First-principles data

Calculations on ScHfN2 (P4/mmm, tetragonal) with optB88-vdW yield a N(E) within ~0.4 eV of EF of 0.218 states/eV per atom.
Calculations on MoFePt2 (P4/mmm, tetragonal) with HISS yield a magnetic moment of 0.87 μB per atom.
Calculations on YIrAs (I41md, tetragonal) with PET-MAD-S 1.6 (machine-learned potential) yield a Voigt–Reuss–Hill shear modulus of 31.95 GPa, a polycrystalline Young's modulus (Hill) of 88.86 GPa, an elastic stiffness constant C11 of 154.2 GPa, an elastic stiffness constant C12 of 107.0 GPa, an elastic stiffness constant C13 of 129.7 GPa and an elastic stiffness constant C33 of 220.6 GPa.
Calculations on fluorite CaF2 with DFT-LDA yield a volume per atom of 12.6 Å^3/atom. In experiments on it, the volume is 13.50 Å³/atom (100 K, diffraction).
With DFT (PBEsol), we obtain for D03 Fe3Ga a heat of formation of -0.12 eV per atom.
Calculations on InAl2GaAsPSb2 (P1, triclinic) (superlattice with 1/1 periodicity) with PET-OMat-S (machine-learned potential) yield a volume per atom of 27.2 Å^3/atom.
Calculations on CdSnN2 (I-42d, tetragonal) with DFT (PBEsol) yield a R(589 nm) of 22.89 %, a refractive index n (λ = 589 nm) of 2.657, an imaginary part of the refractive index at 589 nm of 0.639, a refractive index n (λ = 193 nm) of 2.169 and an imaginary part of the refractive index at 193 nm of 1.207.
Calculations on Ti2Fe3Pt3 (Pmmm, orthorhombic) with DFT (PBEsol) (remark: doubtful) yield a ρ of 13.17 g/cm^3, a mean NN distance of 2.615 Å, a unit cell dimension a of 3.745 Å, a b-axis lattice constant of 3.792 Å, a length of lattice vector c of 7.536 Å and an avg. distance from Ti to its 12 NNs of 2.665 Å.